First-principles data

tetragonal ZrOS (space group P4/nmm), (001) biaxial strain, ε = +0.75% by GW (G0W0@PBE) => calculated direct gap E$_g$,dir 1.700 eV
Ti3MoN2 (space group Imm2) by DFT (PBEsol) => volume 12.2 Å3/atom
Ti4CrAlN2 (space group P-6m2), +1% uniaxial strain along [0001] by DFT (PBEsol) => average strain perpendicular to the loading direction -0.165 %
ZrTiO$_4$ (zirconium titanium oxide) (space group P$\bar{4}$m2), pressure: 2 GPa by GW (G0W0@LDA) => calculated direct gap E$_g$,dir 3.937 eV; vs expt.: ZrTiO4 (alloy, Pbcn) at ambient pressure: band gap = 3.65 eV (diffuse reflectance at room temperature)
ε-Ag$_3$Sn (space group Pmmn), (010) biaxial strain, ε = +3% by PET-MAD-S 1.6 (machine-learned potential) => volume 19.4 Å3/atom; vs expt.: unstrained Ag3Sn (Pmmn): volume = 18.49 Å³/atom (diffraction)
TaWSe$_8$ (tantalum tungsten selenide) (space group P422) by PET-OMat-S (machine-learned potential) => c$_{11}$ 43.76 GPa, c$_{12}$ 56.49 GPa, c$_{13}$ 19.77 GPa, c$_{33}$ 129.9 GPa, c$_{44}$ 20.30 GPa
W$_2$MoSi$_6$ (tungsten molybdenum silicide) (space group C222) by MACE-MPA-0 (machine-learned potential) (remark: without LO-TO splitting) => highest phonon wavenumber at q = 0 (without LO–TO splitting) 430 cm-1
Ge$_3$Hf$_3$N$_8$ (space group P$\bar{6}$), (0001) biaxial strain, ε = -1% by PET-OMat-S+D3(BJ) (machine-learned potential) => strain energy 2.191 meV atom⁻¹, direction-averaged in-plane stress σ$_{ip}$ (positive for tension) -2.351 GPa
TiNbS$_4$ (titanium niobium sulfide) (space group R$\bar{3}$m) by DFT (PBEsol) => crystal density 4.692 g/cc, average nearest-neighbor distance 2.448 Å, unit cell dimension a 4.510 Å, lattice parameter c 16.21 Å, average S-site bond length (4 nearest neighbors) 2.574 Å
YVSe$_2$Te$_2$ (space group P$\bar{6}$m2) by optB88-vdW => net spin moment 0.00 μB per atom
wurtzite ZnSe by PBE+D3(BJ) => formation enthalpy -0.65 eV atom⁻¹; vs expt.: ZnSe (stilleite, F-43m): formation enthalpy = -0.845 eV/atom
PbCl$_2$ (lead chloride), nanosheet by DFT (PBEsol) => m$_h$* (harmonic average over directions) 1.839 m₀, average two-dimensional elastic modulus E$_{2D}$ 15.51 N/m